DFT results

- BeGeN2 (Pmc21, no. 26), carriers: electrons: a calculation of masses (PBEsol's bands fitted to HSE06's, without spin-orbit coupling) minimum same-k energy spacing from the lowest conduction band to the next near the conduction band minimum in HSE06 1.26 eV
- Ir2BeZn (Fm-3m): DFT-r2SCAN density 15.46 g/cm³, energy above the convex hull of competing phases 141 meV per atom, atomisation energy per atom 5.13 eV atom⁻¹, electronic density of states at the Fermi level N(EF) 0.80 per eV per atom
- CsMg4Sb2Sn (P4/mmm, no. 123), wavelength: 633, thickness: 10: r²SCAN, for the best-conducting or the mean polarisation lowest plasmon energy (best-conducting or mean polarization) 10.40 eV
- Tm4IrHg3 (Im-3m): DFT-r2SCAN density 13.52 g/cm³, energy above the convex hull of competing phases 57 meV per atom, electronic density of states at the Fermi level N(EF) 0.53 per eV per atom
- CsLiO (Cmce, no. 64): r²SCAN+rVV10 density 4.47 g/cm³, energy above the convex hull of competing phases 25 meV per atom, atomisation energy per atom 3.32 eV atom⁻¹
- Na5Sb4 (I4/mmm): r²SCAN+rVV10 density 4.19 g/cm³, energy above the convex hull of competing phases 108 meV per atom, atomisation energy per atom 2.23 eV atom⁻¹, electronic density of states at the Fermi level N(EF) 0.30 per eV per atom
- GePb2S4Sn (Cm, no. 8): DFT-r2SCAN net magnetic moment μ 0.00 μ_B/atom
- MgCu2Si (P63/mmc): DFT-r2SCAN E_f -0.13 eV atom⁻¹
- lead sulfide (Cmcm, no. 63): rev-vdW-DF2 volume per atom 26.1 Å³/atom; vs lab value: PbS (Fm-3m): volume = 25.91 Å³/atom (150 K, diffraction)
- Al3F13In2K2 (C2/m, no. 12): r²SCAN+rVV10 density 3.81 g/cm³, energy above the convex hull of competing phases 40 meV per atom, atomisation energy per atom 4.83 eV atom⁻¹
- BrIrSe (F-43m, no. 216): r²SCAN+rVV10 mh* along the heaviest direction 1.489 mₑ, vertical energy spacing from the valence band edge to the next band below 0.00 eV, limited electron DOS mass 0.91 mₑ
- BHSc (R-3m, no. 166): r²SCAN+rVV10 density 3.35 g/cm³, energy above the convex hull of competing phases 56 meV per atom, atomisation energy per atom 5.08 eV atom⁻¹, electronic density of states at the Fermi level N(EF) 0.27 per eV per atom
- InS2Ti (R-3m, no. 166): DFT-PBEsol 300 K nanowire resistivity for a square cross section 8 nm on a side 47.6 micro-ohm cm
- purple gold (AuAl2): r²SCAN, for the best-conducting or the mean polarisation lowest plasmon energy (best-conducting or mean polarization) 2.23 eV
- S3O8 (P1): r²SCAN+rVV10 E_f -1.12 eV atom⁻¹
- rock-salt terbium monosulfide: DFT-r2SCAN density 7.47 g/cm³, electronic density of states at the Fermi level N(EF) 0.42 per eV per atom; vs lab value: density = 7.56 g/cm³ (NaCl type)
- CaN2Ta (R-3m, no. 166): r²SCAN+rVV10 calculated electronic band gap 0.00 eV
- Zr4C2NH (R-3m, no. 166): r²SCAN+rVV10 net magnetic moment μ 0.07 μ_B/atom
- HBO2 (R3): DFT-r2SCAN volume per atom 7.4 Å³/atom; vs lab value: HBO2 (P21/c): volume = 8.87 Å³/atom (diffraction)
- Ca5Sb6Ti2 (Pbam, no. 55): DFT-r2SCAN (remark: without LO-TO splitting) top zone-centre optical mode 287 cm^-1
- rock-salt YSe (Fm-3m): r²SCAN+rVV10, from the optical spectrum intraband plasma frequency 6.53 eV
- BLaO4Zn (I-4, no. 82): DFT-r2SCAN volume per atom 11.9 Å³/atom
- HgIn2Sn2 (P21/m, no. 11): r²SCAN+rVV10 E_f 0.05 eV atom⁻¹
- LuS6Zr3 (C2/m, no. 12): DFT-r2SCAN net magnetic moment μ 0.00 μ_B/atom